DFT results

magnesium hafnate in R-3, (10-11) surface plane, 8.7 Å film
functional: mTASK
E_vac − E_VBM: 6.30 eV

WMoSTe3 in P21/m, sheet, 1 layer
functional: mTASK
remark: doubtful
E_vac − E_VBM: 5.03 eV

HfSnS4, sheet
functional: LAK
E_vac − E_VBM: 7.23 eV

Hf3 S3 Se2 Te1, freestanding sheet
functional: r2SCAN
E_vac − E_VBM: 5.76 eV

CoC4N2H4Cl2, phosphorus incorporated on the carbon sublattice (P_{C}) in a sheet, 1 in 8
functional: PBEsol
remark: doubtful
E_vac − E_VBM: 4.52 eV

O4 Ru1 Ta1 in I41md, (110) surface plane, 9.6 Å film
functional: HSE06
E_vac − E_VBM: 7.28 eV

Cs2AgBiCl6 in I4/m, (100) surface, 11.3 Å film
functional: HSE06
E_vac − E_VBM: 6.39 eV
experiment: Cs2AgBiCl6 (Fm-3m): ionisation energy = 6 eV (film, UPS)

Au1 Cu1 S3 Se1 in P21/m, (001) surface plane, 7.6 Å film
functional: PBEsol
E_vac − E_VBM: 5.01 eV

Ca3W2N6 in I4/mmm, (101) surface, 11.4 Å film
functional: r2SCAN+SOC
E_vac − E_VBM: 4.07 eV

BaMgH4 in Cmcm, (110) surface, 3.9 Å film
functional: HISS
E_vac − E_VBM: 5.61 eV

KGaPo2 in I4/mcm, (101) surface, 8.2 Å film
functional: HSE06
E_vac − E_VBM: 4.90 eV

Se3 Te1 Zr2, freestanding sheet
functional: PBEsol
E_vac − E_VBM: 5.20 eV

Ba1 Ca1 Li2 P2 in P-3m1, (11-20) surface plane, 11.0 Å film
functional: HSE06
E_vac − E_VBM: 3.71 eV

Hf1 Pt1 Se6 Zr1 in Cm, freestanding sheet, 2 layers
functional: r2SCAN+rVV10
E_vac − E_VBM: 5.68 eV

Rb2 Te5 in C2/m, (001) surface plane, 10.2 Å film
functional: LDA
E_vac − E_VBM: 3.50 eV

I6 Li2 Pd1, potassium incorporated on the lithium sublattice (K_{Li}) in a sheet, 1 in 8
functional: AM05
E_vac − E_VBM: 6.12 eV

La3NPSb in P21/m, (110) surface, 11.5 Å film
functional: PBEsol
E_vac − E_VBM: 3.52 eV

CsLiPbSe2, (001) film, about 10 Å thick (on the ordered crystal's own axes), with Tl for the outermost Cs
functional: PBEsol
E_vac − E_VBM: 4.71 eV

zirconium trisulfide in P21/m, freestanding sheet, 2 layers
functional: PBEsol
E_vac − E_VBM: 5.89 eV

KSnBr3 in Cmcm, (100) surface, 6.4 Å film
functional: HLE16
E_vac − E_VBM: 5.51 eV

Ga2 Ge1 Mg1 O6 in C2/c, (110) surface plane, 12.9 Å film
functional: LDA
E_vac − E_VBM: 7.68 eV

WMo2Se3Te3, neutral Te-on-Se antisite (next to 3 Mo) in a sheet, 27-atom cell
functional: HSE06
remark: doubtful
E_vac − E_VBM: 5.20 eV

Hf1 S3 Se3 Zr2, freestanding sheet
functional: mTASK
remark: doubtful
E_vac − E_VBM: 6.22 eV

Br2 Ca1 H2 O2 Pb1 in Cm, (010) surface plane, 9.7 Å film
functional: r2SCAN+rVV10
E_vac − E_VBM: 5.98 eV